- (010) orthorhombic PdBa2O3 surface (Immm), t_film = 4.1 Å: DFT-PBE ionization potential 3.01 eV
- Cs2ZnS2O6 (R-3m): PW91 orientationally averaged effective hole mass (harmonic average) 5.896 m_0
- monoclinic Al2Ga5P2As5 (Cm), V_{Ga}^{0} (site 5 of 5), 42-atom simulation cell: revPBE+D3(BJ) (remark: doubtful: the moment doesn't fit the electron count, so bands are partly filled on this k-mesh) total spin moment per cell 1.222 Bohr magnetons, highest spin moment of any atom 0.143 Bohr magnetons
- monoclinic AlTaO4 (aluminum tantalate) (C2/m), (001) facet, t_film = 12.3 Å: DFT-PBE ionization potential 6.81 eV
- monoclinic Mo2WS3Se3 (Cm): DFT (LDA) (remark: doubtful: it includes the strain energy of another functional's geometry) heat of formation -0.90 eV atom⁻¹
- monoclinic Al2GaAs3 (C2/m), As_{Al}^{0}, 30 atoms per supercell, pure elements as reference: WC (remark: doubtful: it includes the strain energy of another functional's geometry) energy of formation 0.86 eV
- rhombohedral GaTiCl6 (R3), sheet, layer number N = 1: DFT (LDA) highest spin moment of any atom 0.603 Bohr magnetons
- anhydrite (calcium sulfate) (Cmcm), In_{Ca}, 1 of 8 replaced: DFT-r2SCAN unit-cell edge length a 7.006 angstrom, b-axis length 6.245 angstrom, c lattice constant 7.031 angstrom, average distance from the impurity site to the 8 nearest atoms 2.515 angstrom, per-atom volume change ΔV/V_0 0.951 %
- (11-20) wurtzite zinc oxide surface, t_film = 9.9 Å: HSE06@PBE ionization potential 7.60 eV [experimental value: ZnO (P63mc): ionisation energy 7.7 eV (hole-blocking layer, quoted as HOMO level)]
- (110) orthorhombic MoW surface (Cmme), t_film = 5.1 Å: PBE+rVV10L E_vac − E_F 4.34 eV
- rhombohedral Mo2WZr3N6 (R3): MACE-MPA-0 (machine-learned potential) c11 296.2 GPa, c12 302.3 GPa, c13 236.6 GPa, c33 555.5 GPa, c44 102.3 GPa
- TaNbN2 (Cm): DFT-PBE unit-cell edge length a 7.841 angstrom, b-axis length 9.065 angstrom, c lattice constant 5.233 angstrom
- monoclinic HfZrO4 (HZO) (P2_1/m), (010) facet, t_film = 7.1 Å: DFT-PBEsol ionization potential 5.85 eV
- (001) cubic zirconium nitride surface, t_film = 13.7 Å: r²SCAN+SOC E_vac − E_F 2.12 eV [experimental value: ZrN (Fm-3m): work function 3.9 eV]
- rock salt tin arsenide (Fm-3m), Si_{As}, 1 of 16 replaced: DFT-r2SCAN (remark: doubtful: it includes the strain energy of another functional's geometry) substitutional energy 0.99 eV
- CuAu-ordered GaInSb2 (P-4m2): revPBE (remark: doubtful: it includes the strain energy of another functional's geometry) energy of mixing ΔE_mix (reference states: InSb and GaSb, both in space group F-43m) 15.46 meV/atom
- orthorhombic TiO2 (titanium dioxide) (Pnma), vanadium atom occupying a titanium lattice site, 1 of 8 replaced: WC calculated largest eigenvalue gap in the neighborhood of the Fermi level 2.382 eV, calculated energy gap between occupied and unoccupied states 0.485 eV [experimental value: undoped TiO2 (anatase, I41/amd): band gap 3.26 eV]
- InAl2P3 (Imm2): DFT-PBE calculated band gap E_g 1.57 eV
- NaLiO (F-43m): DFT-PBEsol (remark: doubtful: the cell and its end members may not have kept one structure) energy of mixing ΔE_mix (reference states: Na2O and Li2O, both in space group Fm-3m) 139.4 meV/atom
- CdSO4 (Cmcm): DFT-PBEsol CBM effective mass 0.41 m_0
- trigonal NiCo2Si6 (P-3m1), Si_{Co}^{0}, 36-atom simulation cell: DFT-PBEsol average outward displacement of the defect's nearest neighbors 0.132 angstrom, largest atomic shift in the host crystal 0.154 angstrom
- Al3As2Sb (P3m1): DFT-PBEsol average volume per atom 25.0 Å³ per atom
- orthorhombic IrWO4 (Cmmm): PET-MAD-S 1.6 (machine-learned potential) lowest Γ-point phonon frequency excluding acoustic modes (imaginary reported as negative) 104.4 cm-1
- trigonal ZnMgO2 (P3m1): HSE06@PBE calculated band gap E_g 3.59 eV [experimental value: ZnMgO2 (alloy, P63mc): band gap 4.5 eV (film)]
- NbVO5 (Pmn21), (100) surface, 3.7 Å film: DFT-r2SCAN ionization potential 7.37 eV
- orthorhombic MoWSe4 (Pmmn), sheet, layer number N = 1: r²SCAN+D3(BJ) ionization potential 5.43 eV
- monoclinic NbTaNa2O6 (C2), Hg_{Na} (site 2 of 2), with 16.7% mercury: DFT-PBE calculated largest eigenvalue gap in the neighborhood of the Fermi level 1.962 eV, calculated energy gap between occupied and unoccupied states 0.218 eV
- (010) monoclinic SiSn surface (Cm), d_slab = 4.2 Å, hydrogen termination: DFT-PBEsol ionization potential 4.92 eV
- rhombohedral AlGa2ScO6 (R3): MACE-MPA-0 (machine-learned potential) c44 77.88 GPa, highest phonon frequency at q = 0 for the cell used in the calculation 657.0 cm-1, energy of mixing ΔE_mix (reference states: Sc3AlO6 and Ga3AlO6, both in space group R3) 19.13 meV/atom
- rock-salt TaC (Fm-3m), (001) surface, 11.1 Å film: DFT-PBEsol density of electronic states g(E) within roughly 0.2 eV on either side of the Fermi level 0.325 states/eV per atom
- hexagonal Co6NbTa (P-6m2), H_{i}^{0}, 24-atom simulation cell: DFT-r2SCAN density of electronic states g(E) within roughly 0.4 eV on either side of the Fermi level 0.816 states/eV per atom
- monoclinic GeSi2N4 (Pm), C_{N} (site 2 of 8), with 6.25% carbon: DFT-r2SCAN total spin moment per cell 1 Bohr magnetons, highest spin moment of any atom 0.401 Bohr magnetons